Calculated properties

We ran DFT-PBEsol on the (11-20) surface plane of YAlO3 (yttrium orthoaluminate) (space group R-3c, #167) (10.5 Å thick film) and found that its theoretical smallest direct gap is 4.135 eV.
We ran PBE0@PBE on a nanosheet of 24H-cadmium iodide (2 layers thick) and found that its theoretical smallest direct gap is 4.178 eV. Measurements on CdI2 (P63mc) find a smallest direct gap of 3.8 eV (at an unstated temperature, by optical reflectivity, on a single crystal).
We ran DFT-HSE06 on HfZrO4 (space group P21/m) and found that its theoretical smallest direct gap is 6.047 eV.
We ran PBE0@PBE on the (100) surface of Ga4AlP5 (space group Imm2) (5.8 Å film) and found that its theoretical smallest direct gap is 2.075 eV.